Crystal, Symmetry, Case, Theory, Atomic volume [Å³ per atom], experiment
V₂WC₃, "Amm2, no. 38", -, r2SCAN meta-GGA, 10, -
InGaAl2N4, R-3m, at 20 GPa, DFT (PBEsol), 9, -
Ga₃InN₃As, "P3m1, no. 156", -, HSE06 hybrid DFT, 15, -
NiLaSb, "F-43m, no. 216", -, DFT-LDA, 23, -
Al₂AuAgLa₈, "I4/mmm, no. 139", -, BEEF-vdW, 31, -
Ga4NAs2Bi, I-42m, -, PET-OMat-S (machine-learned potential), 22, -
ZnPd₅, "Cmmm, no. 65", -, SevenNet-l3i5 (machine-learned potential), 15, -
AlGaInP₃, "P3m1, no. 156", "(0001) biaxial strain, ε = +1.5%", r2SCAN meta-GGA, 23, -
Pb₂AcLiSe₄, "I4/mmm, no. 139", -, r2SCAN meta-GGA, 29, -
Zn₂PbBeS₄, "I-42m, no. 121", -, DFT-LDA, 20, -
Ca2AgIn, Fm-3m, -, r2SCAN+SOC, 27, -
LiNbOsSn, F-43m, -, r2SCAN meta-GGA, 16, -
Na₃H₂F, "P-3m1, no. 164", -, PET-MAD-S 1.6 (machine-learned potential), 13, -
Bi₂Al₂Ga₃Sb₃, "C2, no. 5", -, DFT-LDA, 29, -
BN, "P-6m2, no. 187", -, DFT-LDA, 8, BN (F-43m): volume = 5.91 Å³/atom (diffraction)
Si₃CO₈, "P1, no. 1", -, DFT (PBEsol), 14, -
Al2BPAs2, P3m1, at 6 GPa, SCAN+rVV10, 18, -
Al3GaN3P, Cm, -, r2SCAN meta-GGA, 13, -
Al₅Ga₂As₅P₂, "R3m, no. 160", -, PET-OMat-S (machine-learned potential), 23, -
Sc4BS3, Cmmm, -, TM, 17, -
V₂Hf, "I4/mmm, no. 139", -, r2SCAN meta-GGA, 16, V2Hf (Fd-3m): volume = 16.54 Å³/atom (diffraction)
SnCuPd₂, "I4/mmm, no. 139", "(010) biaxial strain, ε = -4.5%", TM, 15, -
NaAg3HfSe4, P-43m, -, MS1, 28, -
Li₂TeSeO₆F₂, "Cm, no. 8", -, SevenNet-l3i5+D3(BJ) (machine-learned potential), 14, -
Ge₃TiO₈, "P2/m, no. 10", -, PET-OMAD-S (machine-learned potential), 10, -
Pb₂RuNaO₆, "R3, no. 146", -, MACE-MPA-0 (machine-learned potential), 15, -
NiTaP, "P6₃/mmc, no. 194", -, r2SCAN meta-GGA, 13, -
ordered PbS₀.₆Se₀.₄, "R-3m, no. 166", -1.5% uniaxial deformation along [0001], SevenNet-l3i5 (machine-learned potential), 28, -
CuW₂Ta₂, "C2/m, no. 12", -, DFT (PBEsol), 16, -
ZrTi3Ag4, P4mm, -, PET-MAD-S 1.6 (machine-learned potential), 18, -
Sc₂SbTe, "P4/mmm, no. 123", -, WC, 25, -
Co₃V₂, "I4/mmm, no. 139", -, r2SCAN meta-GGA, 11, -